First-principles data

## BiScSe2Te (space group R3m), on the lattice of BiGaSe2Te
PBE+D3(BJ) results
avg. NN distance r_NN: 2.812 Å
average nearest-neighbor distance at the 6-coordinate Sc site: 2.817 Å

## SrCd3F8 (space group Pm-3m), at 6 GPa
PBEsol results
volume: 13.1 A^3/atom

## B2 InRh
PBEsol+SOC results
calculated band gap: 0.00 eV

## KLaHf2O6 (space group P4/mmm), under 6 GPa
PBEsol results
volume: 13.2 A^3/atom

## orthorhombic FeS2
HSE06 results
calculated E_g^dir: 2.757 eV

## Ti4InAlO2 (space group P-6m2), (10-10) biaxial strain, ε = +1.6%
optB88-vdW results
calculated band gap: 0.00 eV

## CdZn4SSe4 (space group R3m), uniaxial [0001] strain of +1.5%
Stillinger-Weber (force field) results
volume: 23.3 A^3/atom

## Sc2In (space group P6_3/mmc), (11-20) biaxial strain, ε = +0.5%
PBEsol results
lattice strain perpendicular to the (11-20) planes: -0.358 %

## sarcopside-type Ni3P2O8 (space group P21/c), +1% uniaxial strain along [010]
PBEsol results
remark: doubtful
CBM effective mass: 3.30 m_0

## Al2MoO6 (space group P4_2/mnm)
PBE results
C13: 126.2 GPa
C33: 467.1 GPa
C44: 127.0 GPa
Poisson's ratio (Voigt–Reuss–Hill average): 0.253
polycrystalline P-wave velocity: 8.980 km/s
transverse sound velocity v_t of the polycrystalline aggregate: 5.163 km/s

## BaPbHf2O6 (space group Amm2)
PBEsol results
remark: doubtful; without LO-TO splitting
highest-frequency Γ mode without LO–TO splitting: 747 1/cm

## Ca2CdGe (space group Fmmm), uniaxial [001] strain of -1%
PBE results
first-shell Ge bond distance (max.): 3.260 Å
average transverse strain: 0.237 %

## MnPtAgGa (space group F-43m)
MACE-MPA-0 (machine-learned potential) results
min. optical phonon freq. at Γ (imag. as negative): 85.52 1/cm

## NbAl12 (space group Im-3)
AM05 results
DOS within ~0.4 eV of E_F: 0.465 states/eV per atom

## Sb2Te3 (space group R-3m), (0001) biaxial strain, ε = +1%
optB88-vdW results
strain-induced change in total energy: 1.298 meV per atom
average of the two in-plane principal stresses (tension taken as positive): 0.599 GPa

## W10RuNi4 (space group P42/mnm)
PBE results
volume: 14.5 A^3/atom

## Cu3TaSe2S2 (space group Cmm2)
PBE results
heat of formation: -0.58 eV per atom

## Sc2InBN4 (space group R-3m)
PBE results
hole effective mass (harmonic mean over directions): 0.710 m_0

## Bi2RuFeO6 (space group R3), (0001) biaxial strain, ε = -2.4%
PBE results
remark: not the ground state
length of lattice vector a: 5.527 Å
cell length c: 14.38 Å
D_calc: 8.784 g/cc
avg. NN distance r_NN: 2.071 Å
minimum distance from Fe to its nearest neighbors: 1.964 Å
first-shell Fe bond distance (max.): 2.168 Å

## Cs4Au6S5 (space group P31m)
PBEsol results
length of lattice vector a: 10.26 Å
cell length c: 5.335 Å
D_calc: 6.399 g/cc
avg. NN distance r_NN: 2.633 Å
minimum distance from Cs to its nearest neighbors: 3.500 Å
first-shell Cs bond distance (max.): 4.468 Å
expt.: a = 10.243, c = 5.29 Å (diffraction)

## Mo4SeTe7 (space group P3m1), under biaxial strain of +1.5% in the (0001) plane, other dimensions fixed
r²SCAN results
calculated E_g^dir: 0.534 eV

## InAlP2 (space group P-4m2)
GW (G₀W₀@PBE) results
calculated band gap: 2.22 eV
expt.: Al0.5In0.5P (alloy, F-43m): smallest direct gap 2.61 eV (film, 6e+17 carriers per cm³, p-type cladding layer in laser structure, photoreflectance)

## Sr2SCl2 (space group Ibam)
LDA results
remark: doubtful: it relaxed to a cell whose proportions differ from the given one's by over 8%
volume: 29.0 A^3/atom

## HfZrS2Se2 (space group P3m1), -1.2% biaxial strain in the (0001) plane
PBE+D3(BJ) results
length of lattice vector a: 3.627 Å
cell length c: 11.86 Å
D_calc: 6.047 g/cc
avg. NN distance r_NN: 2.579 Å
minimum distance from Zr to its nearest neighbors: 2.539 Å
first-shell Zr bond distance (max.): 2.680 Å

## β-Si3N4 (space group P63/m), started as P63/m
HSE06@PBE results
calculated band gap: 5.78 eV
expt.: Si3N4 (amorphous): band gap 5.0 eV (stoichiometric)

## CdZnF4 (space group I41/a)
PET-OMat-S (machine-learned potential) results
remark: without LO-TO splitting
highest-frequency Γ mode without LO–TO splitting: 454 1/cm

## Na2SiMoO6 (space group R-3)
PBE results
remark: doubtful
CBM effective mass: 0.72 m_0

## In2AuSb3 (space group P-3m1)
PBE results
volume: 27.5 A^3/atom

## Co3Fe (space group C2/m), (001) biaxial strain, ε = +1.2%
PBEsol results
DOS within ~0.2 eV of E_F: 0.959 states/eV per atom
average electron speed at the Fermi level: 2.970 10⁵ m/s
spin polarisation in the vicinity of the Fermi level: -60.32 %
highest spin magnetic moment among all atomic sites: 2.475 μ_B
average of the two in-plane principal stresses (tension taken as positive): 3.452 GPa

## witherite (BaCO3) (space group Pnma)
HSE06@PBE results
calculated band gap: 6.42 eV

## Sr2ZnN2 (space group I4/mmm)
PBEsol results
CBM effective mass: 0.33 m_0

## MnBi2Se2Te2 (space group R3m), (0001) biaxial strain, ε = -1%
PBE+D3(BJ) results
lattice strain perpendicular to the (0001) planes: 1.079 %